DFT results

At the HSE level, Y₂ScAg₃ (P4/mmm) shows a ΔEf of -0.32 eV per atom.

According to HSE, SrZnO2 (R-3m) (-2.4% biaxial strain in the (0001) plane) has a computed E_gap of 3.84 eV. As measured, SrZnO2 (Pnma) has a band gap of 3.95 eV (nanostructure, optical absorption edge).

According to PBEsol+DMFT, AgMn2GaTe4 (I-42m) (on the lattice of AgMn2InTe4) has a computed E_gap of 1.18 eV.

At the HSE06+BSE level, h-BN (P63/mmc) (-2.4% biaxial strain in the (0001) plane) shows a binding energy of the first direct exciton of 0.823 eV, an energy of the first bright exciton of 5.391 eV and an index of refraction n at a wavelength of 589 nm accounting for electron-hole attraction of 2.157. Measurements on unstrained BN (hexagonal, P63/mmc) find an exciton binding energy of 130 meV and a refractive index of 1.8.

According to SevenNet-l3i5+D3(BJ) (machine-learned potential), Mg₃CdO₄ (P3m1) has a ΔEf of -2.23 eV per atom.

According to HSE, NbTi₃Sb₂P₂ (P3m1) (uniaxial strain ∥ [0001]: +3%, transverse dimensions constant) has a computed E_gap of 0.00 eV.

At the GGA-PBEsol level, chalcopyrite silver indium telluride (biaxial ε∥ = -2.4%, (100) plane) shows a lowest Γ-point phonon frequency excluding acoustic modes (imaginary reported as negative) of 26.94 1/cm.

According to r²SCAN, ZrWN (Imma) has a density of 11.81 g/cm³, a mean nearest-neighbour distance of 2.197 Å, an a of 4.366 Å, a b of 4.513 Å, a c-axis lattice parameter of 8.248 Å and a ⟨d⟩ from the Zr site to its 3 NNs of 2.245 Å.